| compound | space group | case | experimental value | theory | result |
|---|---|---|---|---|---|
| Magnéli phase V₅O₉ | - | - | volume = 10.09 Å³/atom (diffraction) | r2SCAN+U | volume 10.1 Å³ per atom |
| V₃Te | Pm-3n, no. 223 | double counting: fixed, kelvin: 600 | - | PBEsol+DMFT at 600 K with a fixed double counting | magnetic ions' share of the states at the poorer edge of the gap by DMFT, taken as 0 if there is no gap or a wide band sets it 0.0 % |